{"compound": "ordered Hf0.25Zr0.75Si", "space_group": "Pm", "system": "+1.2% shear strain between [100] and [010]", "method": "PBEsol", "density of states within about 0.2 eV of the Fermi level [states/eV per atom]": 0.258, "energy relative to the unstrained cell [meV/atom]": 0.665, "shear stress [GPa]": 1.030}
{"compound": "LaFeO3", "space_group": "Imma", "method": "PBEsol", "density [g/cm³]": 7.198, "mean distance to the nearest neighbour [Å]": 2.030, "lattice constant a [Å]": 5.385, "lattice constant b [Å]": 7.615, "lattice constant c [Å]": 5.462, "mean distance from the Fe site to its 6 nearest neighbours [Å]": 1.933, "observed": "LaFeO3 (orthorhombic, Pnma): density 6.63 g/cm³"}
{"compound": "PtNiTe2", "space_group": "R3m", "system": "+0.75% biaxial strain in the (0001) plane", "method": "PBE+D3(BJ)", "density of states within about 0.2 eV of the Fermi level [states/eV per atom]": 0.522, "mean Fermi velocity [10⁵ m/s]": 6.975, "energy relative to the unstrained cell [meV/atom]": 1.159, "mean in-plane stress, positive in tension [GPa]": 1.194}
{"compound": "Sr2TiRuO6", "space_group": "I4/m", "system": "+3% uniaxial strain along [001], other dimensions held", "method": "PBE", "density of states within about 0.2 eV of the Fermi level [states/eV per atom]": 0.249, "spin polarisation near the Fermi level [%]": -77.62, "largest spin moment on one atom [μB]": 1.301}
{"compound": "BaMnSb2", "space_group": "I4/mmm", "system": "-2.4% biaxial strain in the (001) plane", "method": "PBE", "remark": "not the ground state", "lattice constant a [Å]": 4.375, "lattice constant c [Å]": 25.20, "density [g/cm³]": 6.000, "mean distance to the nearest neighbour [Å]": 3.038, "shortest distance from Mn to its first shell of neighbours [Å]": 2.737, "longest distance from Mn to its first shell of neighbours [Å]": 2.737, "observed": "unstrained BaMnSb2 (D023, I4/mmm): a = 4.53, c = 24.34 Å"}
{"compound": "CdCrS2", "space_group": "R3m", "method": "PET-OMat-S (machine-learned potential)", "shear modulus (Hill average) [GPa]": 8.50, "Young's modulus (Hill average) [GPa]": 24.30, "elastic constant C11 [GPa]": 76.00, "elastic constant C12 [GPa]": 52.20, "elastic constant C13 [GPa]": 45.38, "elastic constant C33 [GPa]": 81.99}
{"compound": "lanthanum yttriate (LaYO3)", "space_group": "P3m1", "system": "+1% biaxial strain in the (0001) plane", "method": "PBE", "volume [Å³/atom]": 15.4}
{"compound": "NaAlTe2", "space_group": "I4/mcm", "system": "at 1 GPa", "method": "PBE", "mean electron mass [m_e]": 0.29}
{"compound": "In2TeO", "space_group": "Ima2", "method": "PBE", "calculated band gap [eV]": 0.85}
{"compound": "Li4SrSe2I2", "space_group": "P4/mmm", "system": "+2% uniaxial strain along [110]", "method": "PBE", "mean electron mass [m_e]": 0.57}
{"compound": "Pb2ZrHfO6", "space_group": "Amm2", "method": "SevenNet-l3i5 (machine-learned potential)", "lowest optical phonon at the zone centre (negative if imaginary) [cm⁻¹]": -62.81}
{"compound": "LaYScAlO6", "space_group": "R3", "system": "+0.8% biaxial strain in the (10-10) plane", "method": "r2SCAN", "remark": "doubtful", "hole mass (harmonic mean over directions) [m_e]": 1.096}
{"compound": "ScInGa2O6", "space_group": "R3", "system": "+1.6% biaxial strain in the (0001) plane", "method": "PBE", "remark": "without LO-TO splitting", "top optical phonon [cm-1]": 598}
{"compound": "Al8Te4Se3S", "space_group": "P3m1", "method": "r²SCAN+D3(BJ)", "energy of formation [eV/atom]": -0.60}
{"compound": "BiInSeTe2", "system": "freestanding sheet", "method": "MACE-MPA-0 (machine-learned potential)", "mean in-plane Young's modulus of the sheet [N/m]": 46.71}
{"compound": "spinel disodium molybdate", "system": "-1.5% biaxial strain in the (111) plane", "method": "PBE", "lattice constant a [Å]": 9.163, "density [g/cm³]": 3.557, "mean distance to the nearest neighbour [Å]": 1.961, "shortest distance from Na to its first shell of neighbours [Å]": 2.400, "longest distance from Na to its first shell of neighbours [Å]": 2.444, "strain normal to the (111) plane [%]": 1.236, "observed": "unstrained Na2MoO4 (Fd-3m): a = 9.109 Å (298 K, diffraction), density 3.5 g/cm³"}
{"compound": "IrPdNi2Si4", "space_group": "Pm", "method": "r2SCAN", "remark": "doubtful: it includes the strain energy of another functional's geometry", "energy of formation [eV/atom]": -0.54}
{"compound": "cupric selenide (CuSe)", "space_group": "F-43m", "method": "r²SCAN+D3(BJ)", "calculated band gap [eV]": 0.00}
{"compound": "TiZr2TaSi4", "space_group": "Pmm2", "method": "MACE-MPA-0 (machine-learned potential)", "energy of formation [eV/atom]": -0.48}
{"compound": "thallium monoiodide (TlI)", "system": "freestanding sheet, +6% biaxial strain in its plane", "method": "rev-vdW-DF2", "remark": "without LO-TO splitting", "top optical phonon [cm-1]": 96}
{"compound": "SnGe2N4", "space_group": "R3m", "method": "PBE", "energy of formation [eV/atom]": 0.19}
{"compound": "fluorite-type plumbous fluoride", "method": "PBE0", "calculated smallest direct gap [eV]": 6.658, "observed": "band gap 5.0 eV (CaF2 type, approximate)"}
{"compound": "MoSeTe", "space_group": "P-6m2", "method": "LDA", "hole mass (harmonic mean over directions) [m_e]": 0.738, "shear modulus (Hill average) [GPa]": 39.81, "Young's modulus (Hill average) [GPa]": 94.95, "elastic constant C11 [GPa]": 170.6, "elastic constant C12 [GPa]": 39.78}
{"compound": "Pb3Se2Te", "space_group": "C2/c", "method": "LDA", "remark": "doubtful: it includes the strain energy of another functional's geometry", "energy of formation [eV/atom]": -0.44}
{"compound": "AuBiZr2O6", "space_group": "P4/mmm", "system": "at 3 GPa", "method": "LDA", "calculated band gap [eV]": 0.00}
{"compound": "Ti2CoNiSi2", "space_group": "Amm2", "system": "-1.5% biaxial strain in the (010) plane", "method": "PBEsol", "volume [Å³/atom]": 12.4}
{"compound": "In3P2As", "space_group": "P3m1", "system": "-0.5% biaxial strain in the (0001) plane", "method": "HSE06", "calculated band gap [eV]": 0.99}
{"compound": "CuScCl4", "space_group": "P2/m", "system": "on the lattice of CuInCl4", "method": "PBE+D3(BJ)", "calculated band gap [eV]": 0.59}
{"compound": "ordered Sn0.5Si0.5C", "space_group": "P3m1", "system": "P3m1 order with 38% unlike pairs", "method": "PET-OMAD-S+D3(BJ) (machine-learned potential)", "energy of formation [eV/atom]": 0.36}
{"compound": "SnSi2O6", "space_group": "C2", "system": "-2.4% biaxial strain in the (100) plane", "method": "PBEsol", "volume [Å³/atom]": 13.7}
{"compound": "B2 ruthenium monosilicide", "system": "-3% uniaxial strain along [001]", "method": "PBEsol", "remark": "without LO-TO splitting", "top optical phonon [cm-1]": 256}
{"compound": "La2FeCoSi2", "space_group": "P-4m2", "system": "-1.5% biaxial strain in the (001) plane", "method": "PET-OMat-S (machine-learned potential)", "energy relative to the unstrained cell [meV/atom]": 6.369, "mean in-plane stress, positive in tension [GPa]": -3.509}